Simulation summary

We ran SevenNet-0 (machine-learned potential) on Na4HClBr2 (P2/m) and found that its average volume per atom is 23.5 Å3/atom.
When In3AlSb3As (Cm) is calculated with DFT (PBEsol), the average volume per atom is 31.4 Å3/atom.
We ran DFT (PBEsol) on Ba2CrO6Sb (Fm-3m, cubic) and found that its average volume per atom is 12.9 Å3/atom.
When Y2In2GaN5 (R-3m) (-2.25% biaxial strain in the (10-10) plane) is calculated with HSE06 hybrid DFT, the average volume per atom is 12.3 Å3/atom.
We ran r2SCAN+D3(BJ)-ATM on C7Ge5Ti2 (R3m, rhombohedral) (+1.2% biaxial strain parallel to (0001)) and found that its average volume per atom is 12.4 Å3/atom.
When Al2S3 (I41md) is calculated with HSE06 hybrid DFT, the average volume per atom is 24.2 Å3/atom.
When Al2Pd (Fm-3m, cubic) is calculated with HSE12, the average volume per atom is 17.1 Å3/atom.
When La3CuSnSe7 (P63) (-4.5% uniaxial strain along [11-20]) is calculated with PET-MAD-S 1.6+D3(BJ) (machine-learned potential) (remark: doubtful), the average volume per atom is 25.7 Å3/atom.
When CsLiSe (P4/nmm) is calculated with r2SCAN meta-GGA, the average volume per atom is 29.1 Å3/atom.
We ran HISS on Ba2CaLaSb2 (P-4m2) and found that its average volume per atom is 38.7 Å3/atom.
We ran HISS on CrIrNiPt (Pmmm, orthorhombic) (remark: doubtful) and found that its average volume per atom is 13.8 Å3/atom.
We ran SevenNet-l3i5+D3(BJ) (machine-learned potential) on CdTe3Zn2 (Cc, monoclinic) (-1.5% biaxial strain parallel to (001)) and found that its average volume per atom is 29.7 Å3/atom.
We ran r2SCAN+SOC on BaNi4Si4Sr3 (I4mm, tetragonal) (external pressure of 3 GPa) and found that its average volume per atom is 20.7 Å3/atom.
We ran r2SCAN-L on SrMg2Sn2 (I4/mmm) (+1.2% uniaxial strain along [110]) and found that its average volume per atom is 28.0 Å3/atom.
We ran r2SCAN meta-GGA on MnO (Cmc2_1, orthorhombic) and found that its average volume per atom is 12.8 Å3/atom. In the lab, MnO (Fm-3m) shows a volume of 11.02 Å³/atom (diffraction).
We ran HSE06 hybrid DFT on C2GeSc6Si (Fm-3m, cubic) and found that its average volume per atom is 17.3 Å3/atom.
We ran r2SCAN meta-GGA on NaP2RbZn2 (P-3m1, trigonal) and found that its average volume per atom is 22.8 Å3/atom.
When Bi2ZrO5 (Cmc21) is calculated with r2SCAN meta-GGA, the average volume per atom is 16.7 Å3/atom.
We ran DFT (PBEsol) on HgS2Te2Zn3 (R3m, rhombohedral) and found that its average volume per atom is 24.8 Å3/atom.
When CaGa4La (Imm2, orthorhombic) is calculated with DFT (PBEsol), the average volume per atom is 21.4 Å3/atom.
When CdF4N4Zn (C2/m, monoclinic) is calculated with PBEsol+D3(BJ), the average volume per atom is 13.6 Å3/atom.
We ran PET-OMat-S (machine-learned potential) on CuPt-ordered Ga0.5Al0.5As and found that its average volume per atom is 23.7 Å3/atom.
We ran r2SCAN meta-GGA on AgScTe2 (R3m, rhombohedral) and found that its average volume per atom is 29.2 Å3/atom.
We ran PET-MAD-S 1.6 (machine-learned potential) on F4K2Pt (P4/mmm, tetragonal) and found that its average volume per atom is 18.2 Å3/atom.